Simulation summary

We ran PBE on CoHgPb4 (space group I422) and found that its volume is 26.1 Å³/atom.
When MgPbO2 (space group P4mm) is calculated with r2SCAN, the hole mass (harmonic mean over directions) is 1.300 m_e.
When unstrained InSe (hexagonal) is measured, the band gap is 1.32 eV (30 K). When monoclinic indium monoselenide (space group C2/m) (biaxially strained by +1.5% in the (010) plane) is calculated with HSE06@PBE, the calculated band gap is 0.97 eV.
When Zn2SeTe (space group R3m) is calculated with PBEsol, the lattice constant a is 4.145 Å, the lattice constant c is 20.29 Å, the density is 5.568 g/cm³, the mean distance to the nearest neighbour is 2.490 Å, the shortest distance from Se to its first shell of neighbours is 2.437 Å and the longest distance from Se to its first shell of neighbours is 2.502 Å.
We ran SCAN on CSiO4 (space group P-3m1) (remark: doubtful) and found that its hole mass (harmonic mean over directions) is 1.280 m_e.
Experimentally, unstrained RuSi (P213) has a band gap of 0.26 eV (electrical transport). When B20 ruthenium monosilicide (uniaxial strain ε = +3% along [111]) is calculated with PBE, the calculated band gap is 0.17 eV.
In experiments on ZnSe (F-43m), the formation enthalpy is -163 kJ/mol (298 K). When wurtzite zinc selenide is calculated with r2SCAN+D4 (remark: doubtful: it includes the strain energy of another functional's geometry), the formation energy is -0.84 eV/atom.
We ran r2SCAN on PbGe3O8 (space group Cmmm) and found that its calculated band gap is 1.03 eV.
When TlO4Cl (space group F-43m) (+2.25% biaxial strain in the (110) plane, other dimensions held) is calculated with SevenNet-l3i5 (machine-learned potential), the energy relative to the unstrained cell is 1.757 meV/atom and the mean in-plane stress, positive in tension is 0.587 GPa.
We ran PBEsol on a two-dimensional crystal of antimony selenide (both in-plane lattice constants changed by +2%) and found that its mean distance to the nearest neighbour is 2.688 Å, its height between the outermost atoms is 5.807 Å, its shortest distance from Sb to its first shell of neighbours is 2.602 Å and its longest distance from Sb to its first shell of neighbours is 3.034 Å.
We ran AM05 on BiAlS3 (space group P21/m) (remark: doubtful: it includes the strain energy of another functional's geometry) and found that its formation energy is -0.69 eV/atom.
When SbTe (space group Fm-3m) is calculated with PBEsol, the volume is 30.3 Å³/atom.
When magnesium metasilicate (space group Cm) (biaxially strained by -1.5% in the (100) plane) is calculated with PBEsol, the longest distance from Mg to its first shell of neighbours is 2.273 Å and the strain normal to the (100) plane is 4.662 %.
We ran LDA on SnBi2S6 (space group R3) (remark: doubtful: it includes the strain energy of another functional's geometry) and found that its formation energy is -0.23 eV/atom.
We ran rVV10 on lead iron tantalate (space group Pmm2) (remark: not the ground state) and found that its volume is 13.3 Å³/atom.
Measurements on unstrained SiO2 (amorphous, fused silica) find a band gap of 9.0 eV (298 K). We ran SCAN on silica (space group Cc) (shear strain of +3.6% between the [100] and [010] directions) and found that its calculated band gap is 6.22 eV.
We ran PBEsol on CdZnS2 (space group P-4m2) (biaxially strained by +0.75% in the (001) plane) and found that its calculated band gap is 1.38 eV.
When Pd2HgFeO4 (space group C2/m) is calculated with LDA, the density is 8.901 g/cm³, the mean distance to the nearest neighbour is 1.936 Å, the lattice constant a is 11.93 Å, the lattice constant b is 2.773 Å, the lattice constant c is 6.034 Å and the β of the conventional cell is 94.37 °.
Measurements on PbS0.5Se0.5 (alloy, Fm-3m) find a band gap of 0.33 eV (300 K). We ran GW (G0W0@PBE) on Pb2SSe (space group R-3m) and found that its calculated smallest direct gap is 0.636 eV.
When a two-dimensional crystal of GeBiSbTe4 (uniaxial strain εyy = +1%, y in-plane and ⊥ shortest lattice vector) is calculated with LDA, the ionization potential is 5.23 eV.
We ran rev-vdW-DF2 on monoclinic zirconia (biaxially strained by +1.6% in the (010) plane, cell otherwise fixed) (remark: doubtful) and found that its electron effective mass is 2.38 m_e.
We ran PBE on Ni2InSb (space group Immm) (at a pressure of 2 GPa) and found that its calculated band gap is 0.00 eV.
We ran PBE on Na2MgC2O6 (space group R-3) (at a pressure of 5 GPa) (remark: without LO-TO splitting) and found that its highest zone-center phonon is 1435 cm-1.
Measurements on Pt (Fm-3m) find a volume of 15.09 Å³/atom (diffraction). When fcc platinum is calculated with LAK, the volume is 16.1 Å³/atom.